First-principles data

| formula | symmetry | system | method | volume per atom [Å3/atom] | lab value |
|---|---|---|---|---|---|
| MgCd2Hg2Te5 | I-4m2 | - | vdW-DF3-opt2 | 35.1 | - |
| Ti3Co2Ga | P4/mmm | - | DFT (LDA) | 13.1 | - |
| AgGeP2 | I-42d | - | DFT-r2SCAN | 21.1 | - |
| orthorhombic Ti3Sn | - | - | DFT-PBEsol | 17.4 | - |
| Zr2SSeTe2 | P3m1 | - | r²SCAN+D3(BJ) | 27.5 | - |
| RhNiSi4 | R-3m | - | DFT (LDA) | 13.7 | - |
| CaAuF5 | P-1 | (001) in-plane biaxial strain of -1% | DFT-PBEsol | 17.3 | - |
| Hf4Al3 | P6/mmm | - | DFT-HSE06 | 19.2 | - |
| Hf3VC4 | Pm-3m | - | DFT-r2SCAN | 11.7 | - |
| Cs2TiBr5I | I4mm | (110) in-plane biaxial strain of -0.5% | PET-MAD-S 1.6 (machine-learned potential) | 36.2 | - |
| Be4Se3O | P-43m | - | N12-SX | 14.0 | - |
| CsRbAu2O4 | Amm2 | P = 3 GPa | DFT-HSE06 | 20.7 | - |
| orthorhombic FeSe2 | - | (010) in-plane biaxial strain of +3% | DFT-r2SCAN | 17.3 | unstrained FeSe2 (Pnnm): volume 16.48 Å³/atom (50 K, diffraction) |
| Mg5HgO6 | C2/m | - | DFT-HSE06 | 10.2 | - |
| VMo2CrO6 | R3 | - | HSE12s | 9.5 | - |
| MgZn2O3 | I4/mmm | (001) in-plane biaxial strain of +1.5% | DFT-PBEsol | 9.8 | - |
| Mg3Zn2Se5 | I-4m2 | +3% uniaxial deformation along [110] | MACE-MPA-0 (machine-learned potential) | 25.9 | - |
| Ag2In2SeSTe2 | P1 | - | DFT-r2SCAN | 29.9 | - |
| K2AlInO4 | P2/m | - | DFT-r2SCAN | 12.9 | - |
| PtGaGe | F-43m | - | OFR2 | 17.5 | - |
| HfS2Cl2 | P-1 | - | HSE06+D3 | 23.9 | - |
| Mg2SiO4 | Cmc2_1 | - | r²SCAN+D4 | 8.6 | Mg2SiO4 (Pnma): volume 10.37 Å³/atom (295 K, diffraction) |
| Au3Ag | P-6m2 | - | PET-MAD-S 1.6 (machine-learned potential) | 17.7 | - |
| WAl2 | Cmcm | - | MACE-MPA-0 (machine-learned potential) | 14.5 | - |
| HfAuLi2 | F-43m | - | vdW-DF3-opt2 | 16.4 | - |
| VRu3 | P6_3/mmc | - | DFT-PBEsol | 13.2 | - |
| TaWRu | Amm2 | - | HSE12 | 15.7 | - |
| Zr3SeS5 | R3 | -1% biaxial strain in the (0001) plane | r²SCAN+D3(BJ) | 22.9 | - |
| W3S8O | Cmmm | at 8 GPa | DFT-HSE06 | 24.0 | - |
| CuScAl4O8 | R3m | - | DFT-HSE06 | 9.8 | - |
| GaAl3As2Sb2 | P3m1 | - | DFT-PBEsol | 25.9 | - |
| TiC | I4/mmm | - | BEEF-vdW | 10.2 | TiC (Fm-3m): volume 10.13 Å³/atom (diffraction) |